DFT results

formula, space group, case, method, remark, result, expt.
GaInScN3, P3m1, "Y(Sc) (site 2 of 2), 1-in-6 replacement", SevenNet-l3i5 (machine-learned potential), -, substitution energy 0.56 eV, -
NiY2Ge6, Pm, "Zr(Y) (10-fold site), 1-in-8 replacement", r2SCAN, -, density of states within about 0.4 eV of the Fermi level 0.243 states/eV per atom, -
CaLa2Zn, P4mm, "neutral La vacancy (13-fold site), 32-atom cell", TASK, -, density of states within about 0.4 eV of the Fermi level 0.964 states/eV per atom, -
Ir2FeCr, Pmm2, "W(Cr), 1-in-8 replacement", r2SCAN, "doubtful: the cells may be in different spin or electronic states, so their differences needn't come from the stated change", substitution energy -6.17 eV, -
IrRh3Ge4, Pm, "neutral V(Ge) (site 4 of 4), pure-element reservoirs, 32-atom supercell", r2SCAN, -, defect formation energy 3.13 eV, -
AlAuS2, P42/m, "neutral V(Au), 32-atom supercell", r2SCAN, -, net spin moment of the cell 1 μB; largest spin moment on one atom 0.220 μB, -
Mg2Ge2S3Te3, Cm, -, r2SCAN, -, mean distance from S to its 3 nearest neighbours 2.483 Å, -
ZrIn2I6, R-3, -, rVV10, without LO-TO splitting, top optical phonon 165 cm-1, -
In2Rh, -, "(10-10)-oriented slab, thickness ≈ 13 Å, Mg substituted for the outermost In", PBEsol, -, density of states within about 0.2 eV of the Fermi level 0.474 states/eV per atom, -
chalcopyrite CdSiAs2, I-42d, -, HSE06, -, calculated widest gap near the Fermi level 1.426 eV; calculated gap between filled and empty levels 1.426 eV, "band gap 1.55 eV (chalcopyrite, at Γ)"
GaNi6Ta, P4/mmm, "neutral V(Ta), pure-element reservoirs, 32-atom supercell", optPBE-vdW, doubtful: it includes the strain energy of another functional's geometry, defect formation energy 2.97 eV, -
BaPdTe, P-6m2, "neutral Ba vacancy (site 2 of 2), 36-atom cell, from the pure elements", SevenNet-0 (machine-learned potential), -, defect formation energy 3.00 eV, -
Pb6STe5, P-3m1, "Sb(Pb) (site 2 of 3), 1-in-24 replacement", PBEsol, doubtful, substitution energy 0.97 eV, -
AlIr2Mn2Ti2Ge, P-4m2, "neutral V(Ge), pure-element reservoirs, 32-atom supercell", r2SCAN, -, defect formation energy 1.87 eV, -
In3PAs2, Cm, "neutral In vacancy (site 5 of 6), 36-atom cell", HSE06, "doubtful: the moment doesn't fit the electron count, so bands are partly filled on this k-mesh", calculated widest gap near the Fermi level 0.372 eV; calculated gap between filled and empty levels 0.000 eV; net spin moment of the cell 1.5 μB; largest spin moment on one atom 0.293 μB, "undoped In3PAs2 (alloy, F-43m): band gap 0.7 eV (0 K, transmission edge and photoluminescence)"
LaBaNO, Pca21, -, r2SCAN+D3(BJ), doubtful: it relaxed to a cell whose proportions differ from the given one's by over 8%, hole mass (harmonic mean over directions) 1.687 m_e, -
MgTl2SiSe4, I-42m, "(100) surface, 4.0 Å film", r2SCAN, -, ionization energy 5.88 eV, -
γ-brass In4Ag9, -, "neutral Ag(In) (9-fold site), supercell size: 52 atoms, chemical potential limit: Ag-rich", HSE06, doubtful: it includes the strain energy of another functional's geometry, defect formation energy -0.28 eV, -
Ca2Co2SiN, Immm, -, PBEsol, -, density of states within about 0.4 eV of the Fermi level 0.514 states/eV per atom, -
MAX-phase InZr2N, -, -, LDA, -, density of states within about 0.4 eV of the Fermi level 0.410 states/eV per atom, -
Al2Ga5Sb7, R3m, "neutral V(Ga) (site 4 of 5), pure-element reservoirs, 42-atom supercell", PBEsol, doubtful: it relaxed to a cell whose proportions differ from the given one's by over 8%, defect formation energy 2.04 eV, -
Zn3Zr2Hf, P4/mmm, -, HSE06, -, calculated band gap 0.00 eV, -
Ga4RhIr2, I4/mmm, "neutral Ga(Rh), 28-atom supercell", PBEsol, -, density of states within about 0.4 eV of the Fermi level 0.417 states/eV per atom, -
cubic MnTlCl3, -, "neutral V(Tl), pure-element reservoirs, 30-atom supercell", HSE06, doubtful: it includes the strain energy of another functional's geometry, defect formation energy 3.30 eV, -